DFT results

Q: What does LDA give for Zr$_3$GeO$_8$ (P4/mmm) (external pressure of 4.5 GPa)?
A: The volume is 10.0 Å³ per atom.
In the lab, Zr3GeO8 (I-42m) at ambient pressure shows a volume of 10.91 Å³/atom (diffraction).

Task: estimate the HSE06@PBE result for MgGeN$_2$ (P3m1).
Answer: calculated band gap 1.50 eV
Experimentally, MgGeN2 (Pna21) has a band gap of 4.28 eV (film, optical transmittance).

Q: What does r²SCAN give for the magnesium scandium lead oxide MgSc$_2$PbO$_6$ (Imm2)?
A: The energy of formation is -2.71 eV per atom.

Task: estimate the r²SCAN+rVV10 result for a freestanding sheet of CdSMoO$_6$.
Answer: ionization potential 9.13 eV

Q: What does MACE-MPA-0 (machine-learned potential) give for the scandium zinc aluminum carbide ScZnAlC$_2$ (P$\bar{4}$m2) (remark: without LO-TO splitting)?
A: The top optical phonon is 576 cm⁻¹.

Q: What does Stillinger-Weber (force field) give for the cadmium mercury zinc sulfide Cd$_3$HgZn$_2$S$_6$ (P3m1)?
A: The volume is 23.0 Å³ per atom.

Q: What does HSE06 give for a sheet of WMoO6 (+3% biaxial strain in its plane)?
A: The calculated band gap is 0.95 eV.

Q: What does GFN1-xTB (tight binding) give for the tungsten molybdenum sulfide WMoS$_4$ (P$\bar{6}$m2) (ε_[11$\bar{2}$0] = +1%, uniaxial) (remark: doubtful: it relaxed to a cell whose proportions differ from the given one's by over 8%)?
A: The calculated band gap is 0.85 eV.
As measured, unstrained WMoS4 (alloy, P63/mmc) has a band gap of 1.4 eV (photoluminescence at ambient conditions).

Task: estimate the PBE+D3(BJ) result for Ga$_4$SeS$_3$ (P3m1) (ε_[1$\bar{1}$00] = -2.4%, uniaxial).
Answer: mean transverse strain 0.552 %

Task: estimate the PBEsol result for the indium gallium antimonide InGaSb$_2$ (C222) (+4.5% shear deformation between [010] and [100]).
Answer: density of states within about 0.4 eV of the Fermi level 0.413 states/eV per atom, energy relative to the unstrained cell 3.318 meV/atom and shear stress 0.939 GPa

Task: estimate the revPBE result for LaO (Fm-3m) (on the lattice of CeO).
Answer: density of states within about 0.2 eV of the Fermi level 0.372 states/eV per atom and mean Fermi velocity 9.217 10⁵ m/s

Task: estimate the PBE result for the hafnium titanium oxide Hf$_3$TiO$_8$ (C222) (-1% (001) biaxial strain) (remark: doubtful).
Answer: hole mass (harmonic mean over directions) 2.908 m_e